First-principles data

When CdCu2O4Sn in P4mm is calculated with GGA-PBE, the volume is 15.6 Å³/atom. When L12 AgPt3 is calculated with GGA-PBEsol (remark: without LO-TO splitting), the top zone-centre optical mode is 205 1/cm. When Gd3AlGe in Pm-3m is calculated with revPBE, the total magnetic moment per atom is 4.33 Bohr magnetons per atom. When CaCl4Mg in P4/mmm is calculated with PET-MAD-S 1.6 (machine-learned potential), the lowest q = 0 optical phonon frequency ν_opt (minus sign if imaginary) is -103.5 1/cm. When MgFe11O16 in Pmm2 is calculated with PBE+U, the volume is 11.3 Å³/atom. Experiment gives unstrained AlPO4 (P3221) a volume of 12.88 Å³/atom (298 K, diffraction). We ran GGA-PBEsol on AlPO4 in I-4 (+2.4% uniaxial strain along [110]) and found that its volume is 16.1 Å³/atom. Measurements on AlN (P63mc) find a formation enthalpy of -75.6 kcal/mol (single crystal, 298.15 K, oxygen combustion calorimetry). We ran r2SCAN+rVV10 on AlN in F-43m and found that its heat of formation is -1.66 eV/atom. When LiAgTa2O6 in R32 (+1.5% biaxial strain in the (0001) plane) is calculated with GGA-PBEsol, the strain component in the direction normal to (0001) is -1.332 %.